DFT results

trigonal PbSe2Zn (P3m1, no. 156), under 1 GPa pressure by GGA-PBEsol → theoretical smallest direct gap 1.228 eV
monoclinic GeN4SnZn2 (Pc, no. 7), +0.75% uniaxial deformation along [001] by HSE06@PBE → theoretical smallest direct gap 1.894 eV
wurtzite InN by GGA-PBEsol → elastic constant C44 47.45 GPa, Poisson's ratio (Hill average) 0.325, Vickers hardness (empirical estimate) 8.105 GPa, longitudinal speed of sound in a polycrystal 5.471 km/s, transverse speed of sound in a polycrystal 2.789 km/s, elastic Debye temperature 373.2 K; vs experiment: Vickers hardness 11.2 GPa, Debye temperature 660 K (wurtzite, calorimetric, calorimetry); InN (P63mc): C44 55 GPa (film, grazing-incidence inelastic x-ray scattering)
MgGeO2 (P4mm) by vdW-DF-cx → lowest optical phonon at the zone centre (negative if imaginary) 96.46 cm⁻¹
monoclinic Pd2Si4TiZr (Pm, no. 6), +2% biaxial (100) strain at constant perpendicular cell length by GGA-PBEsol → theoretical band gap 0.00 eV
cubic NiRu3Si8 (Pm-3m, no. 221) by LAK → density of states within about 0.4 eV of the Fermi level 0.411 states/eV per atom
tetragonal NiPdZn2 (P4/mmm, no. 123), +0.8% uniaxial deformation along [110] by PET-OMat-S (machine-learned potential) → energy relative to the unstrained cell 0.194 meV/atom, uniaxial stress, positive in tension 0.651 GPa
Cs2SnCdI6 (P4/m) by GGA-PBEsol → hole mass (harmonic mean over directions) 0.305 m_e
AlGaN2 (P3m1), -1% biaxial strain in the (11-20) plane by HSE06@PBE → theoretical band gap 4.32 eV
cubic Ba2O6SnZr (Fm-3m, no. 225) by GGA-PBE → lattice constant a 8.392 Å, density 6.525 g/cm³, mean distance to the nearest neighbour 2.270 Å
trigonal C3Ge2Pb3Sn2 (P3m1, no. 156) by GGA-PBE → volume 22.6 Å³/atom
rhombohedral C3NTi4 (R-3m, no. 166), +0.75% equibiaxial strain in (0001) by GGA-PBE → volume 10.1 Å³/atom
YTaO4 (P2/c) by r2SCAN+rVV10 → theoretical smallest direct gap 4.994 eV; vs experiment: YTaO4 (C2/c): band gap 5.0 eV (transmittance)
hexagonal InTe (P63/mmc, no. 194) by PBEsol+D3 → elastic constant C33 50.14 GPa, elastic constant C44 12.62 GPa, Poisson's ratio (Hill average) 0.278
rhombohedral Cu3NaO2 (R-3m, no. 166), under 2.5 GPa pressure by GGA-PBEsol (remark: without LO-TO splitting) → highest zone-center phonon frequency 686 cm-1
Lu3NiGa5 (P-62m), +0.5% uniaxial strain along [0001] by MACE-MPA-0 (machine-learned potential) → volume 18.5 Å³/atom